Computed values

Task: estimate the optB88-vdW result for rhombohedral LaAlO3 [R-3c].
Answer: effective mass of electrons 0.92 m_e

Q: What does PBEsol give for Li4Au2GaAs [R3m]?
A: The unit cell dimension a is 4.364 Å and the c-axis length is 21.79 Å.

Task: estimate the PBE result for the (001) surface of Ni2Cu3 [Immm] (film thickness 6.3 Å) (remark: doubtful).
Answer: near-EF spin polarization -55.00 %

Task: estimate the PBE+D3 result for the (11-20) surface of CdInAlO4 [R3m] (film thickness 8.3 Å) (remark: doubtful: it includes the strain energy of another functional's geometry).
Answer: γ_surf 1.14 J/m^2

Task: estimate the rev-vdW-DF2 result for the (010) surface of SnGeSb2Se2Te3 [Cm] (film thickness 11.8 Å) (remark: doubtful: it includes the strain energy of another functional's geometry).
Answer: γ_surf 0.28 J/m^2

Task: estimate the LDA result for the (010) surface of HfTiSi2 [Pmc21] (10.3 Å film).
Answer: near-Fermi-level density of states (DOS, window half-width ≈ 0.2 eV) 0.702 states/eV per atom

Task: estimate the r2SCAN+D3(BJ) result for a 2D form of NbS2Br2 [P-1] (1-layer slab).
Answer: ⟨dNN⟩ 2.390 Å, z_max − z_min of the atomic positions 4.056 Å, unit cell dimension a 6.609 Å and b lattice parameter 11.33 Å

Q: What does PBEsol give for Ca6N2AsP [Pmn2_1]?
A: The effective mass of electrons is 0.40 m_e.

Q: What does r2SCAN give for Se incorporated on the As sublattice (Se(As)) in pyrite-type PdAs2 (1 of 16 replaced)?
A: The near-Fermi-level density of states (DOS, window half-width ≈ 0.4 eV) is 0.231 states/eV per atom.

Q: What does HSE06+D3(BJ) give for Sb substituting for Bi in Na3Bi [Fm-3m] (1 in 8)?
A: The theoretical largest eigenvalue gap in the neighborhood of the Fermi level is 0.222 eV and the theoretical highest occupied to lowest unoccupied eigenvalue gap is 0.222 eV.
As measured, Na3Bi (P63/mmc) has a band gap of 0.3 eV (film, 2 layers, 5 K, scanning tunnelling spectroscopy).

Task: estimate the PBE0@PBE result for Al6P4SbAs [Cm].
Answer: theoretical energy gap 2.39 eV

Task: estimate the LDA result for a neutral O vacancy defect (Vac(O)) (site 1 of 5) in MgZn7O8 [Amm2] (32-atom supercell, elemental reference states) (remark: doubtful: it includes the strain energy of another functional's geometry).
Answer: E_f 4.33 eV

Task: estimate the PET-MAD-S 1.6 (machine-learned potential) result for the (001) surface of S-MgCuAl2 (film thickness 3.5 Å).
Answer: γ_surf 1.61 J/m^2

Q: What does PBEsol+D3 give for CuBiS2 [Pnma] (remark: doubtful: it includes the strain energy of another functional's geometry)?
A: The E_form is -0.35 eV/atom.
Experiment gives CuBiS2 (Pnma) a formation enthalpy of -0.3581 eV/atom (298 K, EMF).

Q: What does PBE give for PdNiAg2 [Pmmm]?
A: The polycrystalline transverse sound velocity is 1.911 km/s and the θD from elastic constants is 257.6 K.

Task: estimate the SCAN result for Cu3Sn4O12 [Im-3].
Answer: near-Fermi-level density of states (DOS, window half-width ≈ 0.4 eV) 0.216 states/eV per atom, near-EF spin polarization 98.49 % and maximum local spin moment 0.265 μ_B

Task: estimate the r2SCAN+D3(BJ) result for a 2D form of BeSiCTe [R3m] (3-layer stack).
Answer: near-Fermi-level density of states (DOS, window half-width ≈ 0.2 eV) 0.145 states/eV per atom

Task: estimate the HSE06@PBE result for a (11-20) film of CdS (about 8 Å thick).
Answer: IP 6.80 eV

Q: What does PBE+D3(BJ) give for In4AlGaAs2Sb4 [Cm] (remark: doubtful: it includes the strain energy of another functional's geometry)?
A: The E_form is -0.10 eV/atom.

Task: estimate the LDA result for Si incorporated on the N sublattice (Si(N)) in InN (1 of 18 replaced) (remark: doubtful).
Answer: net spin magnetic moment per cell 0.162 μ_B and maximum local spin moment 0.024 μ_B

Task: estimate the LDA result for a neutral Mo-on-W antisite (Mo(W)) (site 2 of 3) in W3MoTe8 [Pmm2] (24-atom supercell, elemental reference states) (remark: doubtful: it includes the strain energy of another functional's geometry).
Answer: E_f -0.60 eV

Q: What does PBE+D3(BJ) give for a 2D form of InSbSeTe2 [R3m] (1-layer slab)?
A: The ⟨dNN⟩ is 2.892 Å, the z_max − z_min of the atomic positions is 7.039 Å and the unit cell dimension a is 4.138 Å.

Q: What does PBE give for FeNi5Ga2N2 [I4/mmm] (remark: doubtful)?
A: The mixing energy relative to Fe3GaN and Ni3GaN in the Pm-3m structure is -16.88 meV/atom.

Task: estimate the r2SCAN result for EuSrAsI [R3m].
Answer: magnetic moment 1.75 μB per atom